{"formula": "indium antimony telluride", "sg": "Immm", "xc": "r2SCAN+rVV10", "bulk modulus [GPa]": 53}
{"formula": "K6MgO4", "sg": "P63mc", "xc": "HSE06", "theoretical band gap [eV]": 3.09}
{"formula": "Ti6AuSn (312) surface", "sg": "Pm-3", "xc": "r²SCAN", "work function [eV]": 3.58}
{"formula": "Ba7La16Cu4Pt4VO40", "sg": "C2", "xc": "r2SCAN+U", "formation energy [eV per atom]": -2.91}
{"formula": "dipotassium dimolybdate", "sg": "P-1", "xc": "r²SCAN", "bulk modulus [GPa]": 33}
{"formula": "Ba3ZnON2", "sg": "P4/mmm", "xc": "the study of doping limits (r2SCAN+rVV10, against HSE06's band edges)", "n-type doping limit below the conduction-band bottom [eV]": 0.09, "p-type doping limit above the valence-band top [eV]": 0.83, "lower doping limit [eV]": 0.09}
{"formula": "ErPdZn", "sg": "P-62m", "xc": "r²SCAN", "remark": "4f levels left out", "theoretical band gap [eV]": 0.00}
{"formula": "Ba4Ti3O10", "sg": "Fmm2", "case": "interstitial Se", "xc": "the study of a defect (r2SCAN, against HSE06's band edges)", "defect's formation energy in mid-gap, under the growth that favours it [eV]": 4.33}
{"formula": "Y3Zr2N4", "sg": "P-3m1", "xc": "r²SCAN", "density [g/cm³]": 6.13, "energy above competing phases [meV/atom]": 45, "cohesive energy [eV/atom]": 6.49, "states at Fermi level [per eV per atom]": 0.22}
{"formula": "Eu3PbO", "sg": "Pm-3m", "xc": "r²SCAN", "elongation of the equilibrium shape": 1, "flatness of the equilibrium shape": 1, "share of the equilibrium shape on its main form of face [%]": 35, "mean surface energy of the equilibrium shape [J/m²]": 0.818, "formation energy of a 5 nm particle [eV per atom]": -1.534, "sphericity of the equilibrium shape": 0.97}
{"formula": "phosphorus(III) oxide (431) surface", "sg": "I-43m", "xc": "r2SCAN+rVV10", "surface energy [J/m²]": 0.07}
{"formula": "chalcopyrite magnesium silicon arsenide", "sg": "I-42d", "xc": "r2SCAN+rVV10", "remark": "no self-trapped carrier was found", "hole self-trapping energy [eV]": 0.00}
{"formula": "ordered AgIn0.5Ga0.5TeSe (110) surface", "sg": "C2", "xc": "r²SCAN", "surface energy [J/m²]": 0.27}
{"formula": "ZrHg7As16", "sg": "C2", "xc": "HSE06", "theoretical band gap [eV]": 0.00}
{"formula": "Ag3VO4", "sg": "C2/c", "xc": "r²SCAN", "magnetic moment [μB per atom]": 0.00}
{"formula": "La17FeSn6O36", "sg": "P1", "case": "(1-10) surface", "xc": "r²SCAN", "remark": "may be polar", "surface energy [J/m²]": 0.77}
{"formula": "Sc2Ge", "sg": "Pnma", "xc": "r²SCAN", "density [g/cm³]": 4.46, "energy above competing phases [meV/atom]": 81, "cohesive energy [eV/atom]": 4.71, "states at Fermi level [per eV per atom]": 0.42}
{"formula": "iron diboride", "sg": "Pnma", "case": "neutral Vac(Fe), Fe-rich chemical potentials", "xc": "r²SCAN", "formation energy [eV]": 3.47}
{"formula": "Hf6C5", "sg": "C2/m", "xc": "r²SCAN", "volume [Å³ per atom]": 13.6}
{"formula": "AlSb15Br48", "sg": "Cm", "xc": "HSE06+D3", "theoretical band gap with spin-orbit coupling [eV]": 3.15, "density [g/cm³]": 4.59, "energy above competing phases [meV/atom]": 16}
{"formula": "antimony orthophosphate", "sg": "P21/m", "xc": "vdW-DF-cx", "formation energy [eV per atom]": -1.93}
{"formula": "ThPt2Al2", "sg": "P4/nmm", "xc": "r²SCAN", "remark": "the magnetic order is undecided", "magnetic moment [μB per atom]": 0.05}
{"formula": "cyclooctasulfur oxide", "sg": "Pca21", "xc": "r2SCAN+D4", "volume [Å³ per atom]": 23.7, "experimental value": "volume 23.66 Å³/atom (diffraction)"}
{"formula": "Sc3AsS", "sg": "Pnma", "xc": "r²SCAN", "volume [Å³ per atom]": 19.1}
{"formula": "PrMn2Ge2", "sg": "I4/mmm", "case": "neutral Vac(Mn), Mn-rich chemical potentials", "xc": "r²SCAN", "formation energy [eV]": 1.32}
{"formula": "lead selenohypodiphosphate", "sg": "P21/c", "xc": "HSE06 with spin-orbit coupling where it matters, at 300 K", "density-of-states mass of the holes in HSE06 [mₑ]": 5.24}
{"formula": "RbPrB12", "sg": "Fm-3m", "case": "H(i)", "xc": "r²SCAN", "remark": "4f moments left out", "change of the cell's net moment with one H atom added [μB]": 0.00}
{"formula": "ScTi2N2 (103) surface", "sg": "Immm", "xc": "RPBE", "adsorption energy of N by RPBE [eV]": -2.98}
{"formula": "Y36Mo5TeO72", "sg": "P-1", "xc": "r²SCAN", "magnetic moment [μB per atom]": 0.00}
{"formula": "ordered ZnTe0.2Se0.8", "sg": "I-4", "xc": "r2SCAN+rVV10", "binding energy of a hydrogen-like donor [meV]": 18.7, "orbital radius of a hydrogen-like donor [Å]": 39.9, "static permittivity that screens a point charge": 9.6}
{"formula": "Mg2ZnO3", "sg": "P-3m1", "xc": "r2SCAN+rVV10", "electron effective mass [electron masses]": 0.35}
{"formula": "La2IrGa", "sg": "P21/m", "case": "(20-1) surface", "xc": "r2SCAN+rVV10", "work function [eV]": 2.75}